Calculated properties

Formula & Space group & Method & Remark & Heat of formation [eV atom⁻¹] & experiment \\
\hline
Ni$_{2}$Cu$_{3}$ & R$\bar{3}$m, no. 166 & SevenNet-l3i5 (machine-learned potential) & - & 0.00 & - \\
SmMn5Ga7 & Imm2 & DFT-PBE & - & -0.22 & - \\
Sr2GaAl2Ge & Pmm2 & PET-OMat-S (machine-learned potential) & - & -0.44 & - \\
Ti$_{2}$SiGe & Pmmm, no. 47 & DFT (LDA) & - & -0.55 & - \\
BiTaC$_{2}$ & P3m1, no. 156 & PET-OMat-S (machine-learned potential) & doubtful: it includes the strain energy of another functional's geometry & 0.72 & - \\
FePtNi$_{6}$ & P4/mmm, no. 123 & DFT-PBEsol & - & -0.06 & - \\
Hf3TaSi8 & C222 & DFT-PBE & - & -0.50 & - \\
Ru$_{4}$Ge$_{3}$Pb & R3, no. 146 & DFT-r2SCAN & doubtful: it includes the strain energy of another functional's geometry & -0.03 & - \\
SnSi$_{2}$CGe$_{2}$ & P3m1, no. 156 & DFT-r2SCAN & - & 0.36 & - \\
SnGeC6 & P-42m & PET-OMat-S (machine-learned potential) & - & 1.19 & - \\
In$_{2}$Ga$_{2}$AlP$_{5}$ & R3m, no. 160 & DFT-PBE & - & -0.36 & - \\
NiRhAl$_{2}$ & P4/mmm, no. 123 & DFT-r2SCAN & - & -0.91 & - \\
Pb3SnTi2O9 & P-3m1 & PW91 & doubtful: it includes the strain energy of another functional's geometry & -2.00 & - \\
rutile VO$_{2}$ & P4$_{2}$/mnm, no. 136 & DFT-PBEsol & - & -2.44 & formation enthalpy -713 kJ/mol (tetragonal) \\
Ba4Zr3HfO12 & P4/mmm & DFT-PBEsol & - & -3.39 & - \\
CaAg & Cmcm, no. 63 & DFT-r2SCAN & - & -0.31 & formation enthalpy -56 kJ/mol (by solution calorimetry) \\
IrCo$_{2}$PdSi$_{4}$ & Pm, no. 6 & DFT (LDA) & doubtful: it includes the strain energy of another functional's geometry & -0.68 & - \\
MgCd$_{2}$ZnO$_{4}$ & P3m1, no. 156 & PBE+D3(BJ) & doubtful: it includes the strain energy of another functional's geometry & -1.51 & - \\
WTiO$_{4}$ & Pmn2$_{1}$, no. 31 & DFT-PBE & - & -2.41 & - \\
NiAs$_{2}$Se$_{6}$ & P$\bar{3}$1m, no. 162 & RPBE & - & 0.15 & - \\
V3TaNb2C6 & P-6 & DFT-r2SCAN & doubtful: it includes the strain energy of another functional's geometry & -0.10 & - \\
TiSn2SSe5 & P3m1 & r²SCAN+D3(BJ) & - & -0.73 & - \\
FePt$_{2}$Ni & P4/mmm, no. 123 & DFT-r2SCAN & not the ground state & -0.31 & - \\
TlMnTiF$_{7}$ & Cmcm, no. 63 & PBE+U & - & -3.18 & - \\
Mn$_{3}$Ni$_{4}$Ge$_{4}$ & Immm, no. 71 & DFT-PBE & - & -0.16 & - \\
Ga2AlN3 & Cm & PET-OMat-S (machine-learned potential) & - & -0.82 & - \\
Y$_{5}$Si$_{3}$H & P6$_{3}$/mcm, no. 193 & DFT-r2SCAN & - & -0.82 & - \\
In4GaAs5 & I-4m2 & DFT-PBE & - & -0.25 & - \\
1:2 ordered perovskite Ba$_{3}$CaTa$_{2}$O$_{9}$ & - & DFT-r2SCAN & doubtful: it includes the strain energy of another functional's geometry & -3.35 & - \\
GeSb$_{2}$Se$_{2}$Te$_{2}$ & I$\bar{4}$m2, no. 119 & DFT-r2SCAN & - & -0.04 & - \\
Ga2Pt & P4/mmm & SevenNet-l3i5 (machine-learned potential) & - & -0.40 & - \\
alpha-Sr3P2O8 & R-3m & DFT (LDA) & - & -3.34 & formation enthalpy -4129 kJ/mol (298 K) \\